Simulation summary

| Formula | Space group | lab value | Method | Remark | Magnetic moment [Bohr magnetons per atom] |
|---|---|---|---|---|---|
| MnThPN | P4/nmm | - | r²SCAN | - | 0.0 |
| Ba2MnO5C | Pmc2_1 | - | r²SCAN | - | 0.0 |
| Au3Mn | Pmmn | - | r²SCAN | - | 1.1 |
| In9Ir2Ba | P6/mmm | - | r²SCAN | - | 0.0 |
| FeK3IF5 | P4/m | - | r²SCAN+U | - | 0.0 |
| CsFeGeO4 | Cc | - | r²SCAN+U | - | 0.0 |
| MgMn2B2 | P4/mbm | - | r²SCAN | - | 1.2 |
| IrSbAs | P2_1/c | - | r²SCAN | - | 0.0 |
| ordered K0.25Li0.75Br | Pmn2_1 | - | r²SCAN | - | 0.0 |
| SrNbN2 | P4/nmm | - | r²SCAN | - | 0.0 |
| MnMgCl6 | R-3 | - | GGA-PBE | - | 0.0 |
| CrK2O3 | Cmc2_1 | - | r²SCAN+U | the magnetic order is undecided | 0.3 |
| FeRb3S3 | P2_1/c | - | r²SCAN+rVV10 | - | 0.0 |
| VMnF4 | Cmmm | - | r²SCAN+rVV10 | - | 0.3 |
| Cr3Co3GaAs2 | P-62m | - | GGA-PBE | - | 0.0 |
| rock-salt TbTe | - | - | r²SCAN+rVV10 | 4f moments left out | 0.0 |
| CrKCs2Cl6 | Fm-3m | - | r²SCAN+U | the magnetic order is undecided | 0.0 |
| ZnCa | Cmcm | - | GGA-PBE | - | 0.0 |
| In8OsGd2 | P4/mmm | - | r²SCAN | - | 0.0 |
| RhSbO4 | I4_1md | - | r²SCANh | - | 0.0 |
| CoCl2·2H2O | Immm | CoH4(ClO)2 (C2/m): saturation moment per atom 0.3333 μB (in a saturating field, 4 K, magnetization) | r²SCAN | - | 0.0 |
| SnCsF3 | R3m | - | HSE06+D3 | - | 0.0 |
| FeAg2O4 | Pnma | - | r²SCAN+U | the magnetic order is undecided | 0.5 |
| Na2ZnCo2O5 | P21/m | - | r²SCAN | - | 0.0 |